Simulation summary

Q: What does PBE+U give for KNaMn2F7 (space group Imma, No. 74)?
A: The volume is 15.0 Å³ per atom.

Measurements on InN (P63mc) find a volume of 15.39 Å³/atom (diffraction).
Q: What does DFT-LDA give for wurtzite InN?
A: The volume is 15.3 Å³ per atom.

Task: estimate the EAM (force field) result for FeMo2 (space group P-3m1, No. 164) (P-3m1 order with 42% unlike pairs).
Answer: volume 14.4 Å³ per atom

Q: What does DFT (PBEsol) give for cubic Rb3Bi (space group Fm-3m, No. 225) (+1.6% uniaxial strain along [110])?
A: The volume is 44.5 Å³ per atom.

Q: What does MACE-MPA-0 (machine-learned potential) give for Mn2AuIn (space group P4/mmm)?
A: The volume is 17.1 Å³ per atom.

Q: What does DFT (PBE) give for ordered YPtP0.5Sb0.5 (space group R3m, No. 160)?
A: The volume is 22.6 Å³ per atom.

Q: What does MACE-MPA-0 (machine-learned potential) give for RuRh (space group P-3m1, No. 164)?
A: The volume is 14.0 Å³ per atom.

Task: estimate the SevenNet-0 (machine-learned potential) result for NiIn2S4 (space group Fd-3m) (-2.25% uniaxial strain along [111]).
Answer: volume 21.0 Å³ per atom

Q: What does MACE-MPA-0 (machine-learned potential) give for NaBaCeAsO6 (space group F-43m, No. 216)?
A: The volume is 13.9 Å³ per atom.

Q: What does DFT-LDA give for ordered ZnSiS1.5Te1.5 (space group C2/m, No. 12)?
A: The volume is 21.0 Å³ per atom.

Task: estimate the DFT (PBEsol) result for Y2Ni2SiTe (space group R3m, No. 160).
Answer: volume 19.3 Å³ per atom

Task: estimate the DFT (PBE) result for ScB4N5 (space group R3m, No. 160).
Answer: volume 7.3 Å³ per atom